Computed values

RaW(PO4)2 [C2/m] by r²SCAN+U → W-site μ_spin magnitude (incl. SOC) 0.91 Bohr magnetons
MgCrO4 [Cmcm] by r2SCAN → ⟨V_Bader⟩(Mg) 4.8 Å³, ⟨V_Bader⟩(Cr) 7.1 Å³, ⟨V_Bader⟩(O) 15.1 Å³
Ta5Mo2 [C2/m] by r2SCAN → ratio of absorption cross-section to particle volume for a small sphere suspended in water at wavelengths of 400 to 700 nm 13 μm²/μm³, ratio of absorption cross-section to particle volume for a small sphere suspended in water at wavelengths of 700 to 1350 nm 4.9 μm²/μm³
Ti6MnIn2 [P-62m] by r2SCAN → N(E_F) 0.34 per eV per atom
ScZr3N [Pm-3m] by r2SCAN → second-order elastic constant C11 189 GPa, second-order elastic constant C12 97.1 GPa, second-order elastic constant C44 79.5 GPa
GaTeSe2 [Pm] by r²SCAN+rVV10 → ⟨V_Bader⟩(Ga) 15.7 Å³, ⟨V_Bader⟩(Te) 31.8 Å³, ⟨V_Bader⟩(Se) 34.1 Å³
Ce6Ni6P17 [I-43m] by r2SCAN → electron occupation of the 3p subshell per phosphorus atom 3.5, P 3p-band center vs. E_F (occupied states) -3.96 eV
Ca2ZnCrN4 [Pmn2_1] by r²SCAN shifted to the HSE06 gap → n_a(589 nm) 3.27, n_b(589 nm) 2.78, n (E ∥ c, λ = 589 nm) 2.88
HfCrZn11 [C2/m] by r2SCAN → electron occupation of the 5d subshell per hafnium atom 3.8, Hf 5d-band center vs. E_F (occupied states) -2.07 eV, electron occupation of the 3d subshell per chromium atom 5.4, Cr 3d-band center vs. E_F (occupied states) -2.09 eV, electron occupation of the 3d subshell per zinc atom 10, Zn 3d-band center vs. E_F (occupied states) -7.83 eV
HfPd5Zn [P4/mmm] by r2SCAN → ratio of absorption cross-section to particle volume for a small sphere suspended in water at wavelengths of 400 to 700 nm 8.1 μm²/μm³, ratio of absorption cross-section to particle volume for a small sphere suspended in water at wavelengths of 700 to 1350 nm 6.7 μm²/μm³
Pd2Ag5Au5 [C2/m] by r2SCAN → N(E_F) 0.25 per eV per atom
MoPt2Cu [P4/mmm] by r2SCAN → mean imaginary part of the interband dielectric function from 800 to 2500 nm 48
Zr4CSb2As [P-3m1] by r2SCAN → maximum ρλ over the transport axes 26.5 ×10⁻¹⁶ Ω m²
CoPaUS4 [P-1] by r2SCAN → electron occupation of the 5f subshell per uranium atom 3.1, centre of gravity of the occupied U 5f states with respect to the top of the valence band -0.68 eV, electron occupation of the 3p subshell per sulfur atom 4.4, centre of gravity of the occupied S 3p states with respect to the top of the valence band -4.31 eV
Rb5SbO4F2 [Amm2] by r²SCAN shifted to the HSE06 gap → refractive index extrapolated to infinite wavelength 1.56, optical permittivity ε_opt 2.44, index of refraction at 589 nm 1.58, zero-frequency electronic birefringence Δn(0) 0.001, birefringence at 589 nm 0.001, Abbe number (ν_d) 41
tetrachloro(2,2'-bipyridine)platinum(IV) [P-1] by r²SCAN+rVV10 → cell volume per atom 12 Å^3/atom; vs experiment: volume 13.56 Å³/atom (150 K, diffraction)